First-principles data

| formula | space group | case | functional | remark | result | measured |
|---|---|---|---|---|---|---|
| InBi | P-6m2 | -1% uniaxial strain along [0001] | rev-vdW-DF2 | - | ⟨v$_F$⟩ 9.297 10⁵ m/s | - |
| MnP-type tungsten phosphide | Pnma, #62 | - | CHGNet 0.3.0 (machine-learned potential) | - | Hill shear modulus 26.50 GPa; Young's modulus E in the Hill approximation 75.29 GPa; ν$_H$ 0.421; longitudinal sound speed in the polycrystalline material 3.995 km s⁻¹; S-wave velocity of the polycrystalline material 1.477 km s⁻¹; Debye characteristic temperature from elastic data 203.8 K | Debye temperature 472 K (single crystal, calorimetric, low-temperature specific heat) |
| Fe4Cu3Pt2 | Imm2 | on the lattice of Fe4Pd3Pt2 | r2SCAN meta-GGA | - | magnetic moment per atom 1.47 μ_B/atom | - |
| CrV$_2$CN$_2$ | Fmmm, #69 | biaxially strained by +1% in the (001) plane | HSE06 hybrid DFT | - | magnetic moment per atom 0.16 μ_B/atom | - |
| Co$_7$Ni | P$\bar{6}$m2, #187 | - | DFT (PBEsol) | - | density of states N(E) averaged over approximately E$_F$ ± 0.2 eV 0.821 states/eV per atom; spin polarization ratio near the Fermi energy -60.77 %; largest single-site spin moment (m$_{max}$) 1.591 Bohr magnetons | - |
| In$_7$GaP$_5$As$_3$ | P3m1, #156 | - | r2SCAN meta-GGA | - | calculated E$_g$^dir 0.503 eV | - |
| Li2SnTe3 | Cm | Cm order | SevenNet-0 (machine-learned potential) | - | S-wave velocity of the polycrystalline material 1.158 km s⁻¹; Debye characteristic temperature from elastic data 121.3 K | - |
| GeSc2S4 | Fmmm | - | PET-OMAD-S (machine-learned potential) | - | volume per atom 19.4 Å^3/atom | - |
| Mn$_3$Co$_3$Ni$_2$ | Immm, #71 | ε$_{biax}$ = +3% in the (100) plane, all other strains zero | HSE12s | - | calculated band gap 0.00 eV | - |
| RbVBr$_6$ | F$\bar{4}$3m, #216 | - | PET-OMat-S (machine-learned potential) | - | volume per atom 37.6 Å^3/atom | - |
| FeNi$_9$Cu$_2$ | P4/mmm, #123 | ε_[001] = +2.4%, uniaxial | PBEsol+SOC | - | magnetic moment per atom 0.61 μ_B/atom | - |
| ordered TiS$_{1.5}$Te$_{0.5}$ | P3m1, #156 | at 6 gigapascals | LDA+SOC | - | volume per atom 17.4 Å^3/atom | - |
| Ni$_{11}$Si$_5$ | Pm$\bar{3}$m, #221 | - | r2SCAN meta-GGA | - | mass density 7.728 g/cm3; nearest-neighbor distance averaged over all atoms 2.356 angstrom; lattice parameter along the a axis 5.528 angstrom; ⟨d⟩ from the Ni site to its 8 NNs 2.401 angstrom | - |
| YNiGe$_2$ | Cmcm, #63 | ε$_{biax}$ = +3% in the (010) plane, all other strains zero | DFT (PBEsol) | - | calculated band gap 0.00 eV | - |
| CrPt | Pmma, #51 | - | r2SCAN meta-GGA | not the ground state; doubtful | density of states N(E) averaged over approximately E$_F$ ± 0.2 eV 0.739 states/eV per atom; ⟨v$_F$⟩ 3.270 10⁵ m/s; Hill shear modulus 140.6 GPa; Young's modulus E in the Hill approximation 363.0 GPa; ν$_H$ 0.291; longitudinal sound speed in the polycrystalline material 5.548 km s⁻¹ | - |
| AlAgF6 | R-3 | on the lattice of RhAgF6 | TM | doubtful: a missing or small moment may come from starting with too little spin, or none | density of states N(E) averaged over approximately E$_F$ ± 0.2 eV 1.241 states/eV per atom | - |